DFT results

According to r2SCAN+U fit to orders, Monte Carlo, CoFI4Lu (No. 112) (transition: Néel) has a Néel temperature by the fit to orders of 1 K.
At the r2SCAN+U+rVV10 fit to orders, Monte Carlo level, barium cobalt oxide (BaCoO2) (No. 152) shows a Néel temperature by the fit to orders of 181 K. In the lab, it shows a Néel temperature of 335 K (by magnetic susceptibility, on a powder).
According to r2SCAN+U fit to orders, Monte Carlo, manganese oxide (MnO) (No. 194) (transition: Néel) has a Néel temperature by the fit to orders of 158 K. As measured, MnO (Fm-3m) has a Néel temperature of 122 K (bulk).
At the r2SCAN+U fit to orders, Monte Carlo level, lanthanum molybdenum oxide (LaMoO3) (No. 62) (transition: Néel) shows a Néel temperature by the fit to orders of 258 K.
According to r2SCAN+rVV10 fit to orders, Monte Carlo, barium manganese beryllium arsenide (BaMnBeAs2) (No. 129) (transition: Néel) has a Néel temperature by the fit to orders of 495 K.
According to r2SCAN+U+rVV10 fit to orders, Monte Carlo, KMnO2 (Pmmn) (transition: Néel) has a Néel temperature by the fit to orders of 77 K.
At the r2SCAN+U+rVV10 fit to orders, Monte Carlo level, thallium nickel chloride (TlNiCl3) (No. 221) (transition: Néel) shows a Néel temperature by the fit to orders of 362 K. Experimentally, TlNiCl3 (P63/mmc) has a Néel temperature of 13 K (magnetic susceptibility).
According to r2SCAN+U fit to orders, Monte Carlo, potassium iron oxide (KFeO2) (No. 19) (transition: Néel) has a Néel temperature by the fit to orders of 810 K. As measured, KFeO2 (Pbca) has a Néel temperature of 983 K.
According to r2SCAN+U fit to orders, Monte Carlo, K2NiF4-type La2NiO4 has a Néel temperature by the fit to orders of 197 K. As measured, La2NiO4 (orthorhombic Bmab, Cmce) has a Néel temperature of 327 K (oxygen excess near zero, sample dependent).
At the r2SCAN+rVV10 fit to orders, Monte Carlo level, β-MnS (No. 216) (transition: Néel) shows a Néel temperature by the fit to orders of 197 K. When MnS (F-43m) is measured, the Néel temperature is 100 K (β, zincblende).
At the r2SCAN+U fit to orders, Monte Carlo level, FeLaO3 perovskite (No. 62) shows a Néel temperature by the fit to orders of 612 K. In experiments on FeLaO3 (Pnma), the Néel temperature is 750 K (thermomagnetic analysis).
At the r2SCAN fit to orders, Monte Carlo level, thallium manganese selenide (Tl2MnSe4) (No. 122) (transition: Néel) shows a Néel temperature by the fit to orders of 72 K.
At the r2SCAN+U fit to orders, Monte Carlo level, T-phase BiFeO3 (transition: Néel) shows a Néel temperature by the fit to orders of 311 K. Measurements on BiFeO3 (rhombohedrally distorted perovskite, R3c) find a Néel temperature of 370 °C, or 643 K.
According to r2SCAN fit to orders, Monte Carlo, copper iron vanadium sulfide (CuFeVS4) (No. 112) (transition: Néel) has a Néel temperature by the fit to orders of 65 K.
At the r2SCAN+U fit to orders, Monte Carlo level, Fe2OF4 (I4/mmm) shows a Néel temperature by the fit to orders of 515 K.
At the r2SCAN+U+rVV10 fit to orders, Monte Carlo level, Cl3FeOPd (No. 11) (transition: Néel) shows a Néel temperature by the fit to orders of 100 K.
At the r2SCAN+U fit to orders, Monte Carlo level, thallium manganese palladium fluoride (Tl2MnPdF6) (No. 139) shows a Néel temperature by the fit to orders of 16 K.
According to r2SCAN+U fit to orders, Monte Carlo, MnTcO3 (R32) (transition: Néel) has a Néel temperature by the fit to orders of 436 K.
According to r2SCAN+rVV10 fit to orders, Monte Carlo, RbMnP (P4/nmm) (transition: Néel) has a Néel temperature by the fit to orders of 386 K.
At the r2SCAN+rVV10 fit to orders, Monte Carlo level, cesium chromium telluride (CsCrTe) (No. 129) shows a Néel temperature by the fit to orders of 417 K.
At the r2SCAN+U fit to orders, Monte Carlo level, MnO2 (I4/m) (transition: Néel) shows a Néel temperature by the fit to orders of 106 K. Measurements on it find a Néel temperature of 24.5 K (α, bulk).
At the r2SCAN fit to orders, Monte Carlo level, NaGdSiSe4 (Pnma) (transition: Néel) shows a Néel temperature by the fit to orders of 1 K.
According to r2SCAN+U+rVV10 fit to orders, Monte Carlo, Cl4Fe2O (No. 36) (transition: Néel) has a Néel temperature by the fit to orders of 298 K.
According to r2SCAN+U fit to orders, Monte Carlo, cobalt fluoride (CoF2) (No. 136) (transition: Néel) has a Néel temperature by the fit to orders of 28 K. In experiments on it, the Néel temperature is 37.7 K (specific heat anomaly).
At the r2SCAN+U+rVV10 fit to orders, Monte Carlo level, FeH3O3 (No. 9) (transition: Néel) shows a Néel temperature by the fit to orders of 410 K. As measured, FeH3O3 (bernalite, Immm) has a Néel temperature of 427 K (approximate; weakly ferromagnetic).
At the r2SCAN fit to orders, Monte Carlo level, manganese platinum fluoride (MnPtF6) (No. 148) (transition: Néel) shows a Néel temperature by the fit to orders of 41 K.
At the r2SCAN+U fit to orders, Monte Carlo level, lanthanum actinium iron oxide (LaAc3Fe4O12) (No. 6) (transition: Néel) shows a Néel temperature by the fit to orders of 748 K.
At the r2SCAN fit to orders, Monte Carlo level, AsKMn4Se3 (No. 38) (transition: Néel) shows a Néel temperature by the fit to orders of 454 K.
According to r2SCAN+U fit to orders, Monte Carlo, manganese palladium fluoride (Mn3Pd2F10) (No. 136) has a Néel temperature by the fit to orders of 189 K.
At the r2SCAN+U fit to orders, Monte Carlo level, LiMnO2 (Pmmn) shows a Néel temperature by the fit to orders of 140 K. Experiment gives it a Néel temperature of 261.5 K (by neutron diffraction, on a powder).
At the r2SCAN+U fit to orders, Monte Carlo level, Mn2O4Si (No. 70) (transition: Néel) shows a Néel temperature by the fit to orders of 111 K. As measured, Mn2O4Si (orthorhombic, Pnma) has a Néel temperature of 50 K.
According to r2SCAN+U fit to orders, Monte Carlo, KAgNi2F6 (Pmc21) has a Néel temperature by the fit to orders of 179 K.